Calculated properties

HSE06 predicts that a neutral Te vacancy (V_Te) in antiperovskite HNa3Te (calculated in a cell of 40 atoms) has a theoretical largest E_g near the Fermi energy of 1.630 eV and a theoretical HOMO-LUMO gap of 0.857 eV. HSE06 predicts that a Te atom occupying a P lattice site (Te_P) (site 2 of 2) in MgP2 (#33) (substitution level 1/16) has a theoretical largest E_g near the Fermi energy of 1.049 eV and a theoretical HOMO-LUMO gap of 0.000 eV. DD-r2SCANH gives Ga6Al2P3As5 (Pm) a theoretical largest E_g near the Fermi energy of 2.006 eV and a theoretical HOMO-LUMO gap of 2.006 eV. MS0 predicts that a S atom occupying a F lattice site (S_F) in F6Na2Ti (#162) (substitution level 1/18) has a theoretical largest E_g near the Fermi energy of 1.548 eV and a theoretical HOMO-LUMO gap of 1.548 eV. PBEsol+D3 predicts that As2SSe2 (#2) has a theoretical largest E_g near the Fermi energy of 0.377 eV and a theoretical HOMO-LUMO gap of 0.377 eV. In the lab, As2SSe2 (amorphous) shows an optical gap of 1.62 eV (298 K, glass; edge at 15% transmission, 0.178 cm thick (absorption about 8 cm-1), optical transmission). HSE06 predicts that Pt substituting for Rh in YRhF6 (R-3) (1 in 4) (remark: doubtful: it relaxed to a cell whose proportions differ from the given one's by over 8%) has a theoretical largest E_g near the Fermi energy of 2.637 eV, a theoretical HOMO-LUMO gap of 2.637 eV, a total magnetic moment per cell of 1 μB and a maximum site-projected spin moment of 0.640 μB. HSE06 gives ordered CdSe0.5Te0.5 (#26) a theoretical largest E_g near the Fermi energy of 1.394 eV and a theoretical HOMO-LUMO gap of 1.394 eV. r²SCAN predicts that a Se atom occupying a B lattice site (Se_B) (5-fold site) in B4Mg (#62) (substitution level 1/32) has a theoretical largest E_g near the Fermi energy of 0.571 eV and a theoretical HOMO-LUMO gap of 0.000 eV. HSE06 predicts that a Tl atom occupying an In lattice site (Tl_In) (site 2 of 2) in CaIn2O6Ti (#146) (substitution level 1/14) has a theoretical largest E_g near the Fermi energy of 3.853 eV and a theoretical HOMO-LUMO gap of 3.853 eV. r²SCAN gives a Pb atom occupying a Bi lattice site (Pb_Bi) (site 2 of 2) in Bi2HfO6Sr (#146) (substitution level 1/6) a theoretical largest E_g near the Fermi energy of 2.822 eV and a theoretical HOMO-LUMO gap of 0.221 eV. DD-r2SCANH gives HfO4Sn (#119) a theoretical largest E_g near the Fermi energy of 5.941 eV and a theoretical HOMO-LUMO gap of 5.941 eV. TASK gives Al6As6GaSb (#160) a theoretical largest E_g near the Fermi energy of 1.123 eV and a theoretical HOMO-LUMO gap of 1.123 eV. LDA predicts that a neutral Mg-on-Si antisite in MgAg2SiS4 (I-42m) (32-atom cell) (remark: doubtful: the moment doesn't fit the electron count, so bands are partly filled on this k-mesh) has a theoretical largest E_g near the Fermi energy of 1.176 eV and a theoretical HOMO-LUMO gap of 0.000 eV. HSE06+D3(BJ) gives a Nb atom occupying a Se lattice site (Nb_Se) in β-GaSe (#194) (substitution level 1/16) a theoretical largest E_g near the Fermi energy of 0.233 eV, a theoretical HOMO-LUMO gap of 0.233 eV, a total magnetic moment per cell of 1 μB and a maximum site-projected spin moment of 0.790 μB. In experiments on undoped GaSe (P63/mmc), the band gap is 2.0 eV. r²SCAN gives a neutral Y vacancy in Y3AlO6 (R-3) (40-atom cell) a theoretical largest E_g near the Fermi energy of 4.165 eV and a theoretical HOMO-LUMO gap of 0.344 eV. HSE06 gives a neutral Cu interstitial in Y3RuO6 (R-3) (40-atom cell) (remark: doubtful) a theoretical largest E_g near the Fermi energy of 1.054 eV. HSE06 gives Rh substituting for Mg in Mg2C (Fm-3m) (2.5% Rh) (remark: doubtful: the cell's symmetry or starting geometry may have kept it from a lower structure) a theoretical largest E_g near the Fermi energy of 0.871 eV, a theoretical HOMO-LUMO gap of 0.871 eV, a total magnetic moment per cell of 3 μB and a maximum site-projected spin moment of 1.422 μB. DD-r2SCANH gives an I atom occupying a Cl lattice site (I_Cl) in ClN5S5 (#15) (substitution level 1/4) a theoretical largest E_g near the Fermi energy of 2.219 eV and a theoretical HOMO-LUMO gap of 2.219 eV. MN12-L predicts that Ca3Sb2S4Te2 (C2/m) has a theoretical largest E_g near the Fermi energy of 1.359 eV and a theoretical HOMO-LUMO gap of 1.359 eV. r2SCAN+rVV10 predicts that a Sn atom occupying a Mg lattice site (Sn_Mg) in double perovskite GeLa2MgO6 (substitution level 1/4) has a theoretical largest E_g near the Fermi energy of 2.767 eV and a theoretical HOMO-LUMO gap of 1.823 eV. HSE06 predicts that GeHInSr (#156) has a theoretical largest E_g near the Fermi energy of 0.946 eV and a theoretical HOMO-LUMO gap of 0.946 eV. r²SCAN gives an Al atom occupying a Po lattice site (Al_Po) in At6Cs2Po (#225) (substitution level 1/4) a theoretical largest E_g near the Fermi energy of 0.936 eV and a theoretical HOMO-LUMO gap of 0.000 eV. HSE06 predicts that ordered ZnS0.25Se0.75 (#215) has a theoretical largest E_g near the Fermi energy of 2.589 eV and a theoretical HOMO-LUMO gap of 2.589 eV. HSE06 predicts that S2Ti (#141) has a theoretical largest E_g near the Fermi energy of 0.215 eV and a theoretical HOMO-LUMO gap of 0.215 eV. Experiment gives S2Ti (C6, P-3m1) an optical gap of 0.7 eV (298 K, Ti1+xS2, x near 0). DD-r2SCANH predicts that a neutral Cd vacancy (V_Cd) (site 4 of 4) in Cd4S7TeZn4 (#6) (calculated in a cell of 32 atoms) (remark: doubtful: the moment doesn't fit the electron count, so bands are partly filled on this k-mesh) has a theoretical largest E_g near the Fermi energy of 1.912 eV, a theoretical HOMO-LUMO gap of 0.000 eV, a total magnetic moment per cell of 1 μB and a maximum site-projected spin moment of 0.270 μB. OFR2 predicts that a neutral S vacancy (V_S) (site 2 of 5) in ordered CdS0.625Te0.375 (#8) (calculated in a cell of 32 atoms) has a theoretical largest E_g near the Fermi energy of 0.566 eV and a theoretical HOMO-LUMO gap of 0.566 eV. HSE06 predicts that a Lu atom occupying an Er lattice site (Lu_Er) in ClErH2O2 (#11) (substitution level 1/4) has a theoretical largest E_g near the Fermi energy of 5.663 eV, a theoretical HOMO-LUMO gap of 5.663 eV, a total magnetic moment per cell of 9 μB and a maximum site-projected spin moment of 2.960 μB. PBE0 gives Cs2Ca2PAs (P4mm) a theoretical largest E_g near the Fermi energy of 2.998 eV and a theoretical HOMO-LUMO gap of 2.998 eV. rSCAN predicts that NaMgIrH6 (F-43m) has a theoretical largest E_g near the Fermi energy of 3.945 eV and a theoretical HOMO-LUMO gap of 3.945 eV. PBEsol predicts that a neutral O vacancy (V_O) (site 2 of 5) in AlNbO7Sc2 (#8) (calculated in a cell of 33 atoms) has a theoretical largest E_g near the Fermi energy of 2.672 eV and a theoretical HOMO-LUMO gap of 1.313 eV. HSE06 predicts that a Re atom occupying a Si lattice site (Re_Si) in CdI2-type S2Si (substitution level 1/24) has a theoretical largest E_g near the Fermi energy of 1.433 eV, a theoretical HOMO-LUMO gap of 1.433 eV, a total magnetic moment per cell of 3 μB and a maximum site-projected spin moment of 1.862 μB. PBEsol predicts that InGa2P3 (C2) has a theoretical largest E_g near the Fermi energy of 1.264 eV and a theoretical HOMO-LUMO gap of 1.264 eV.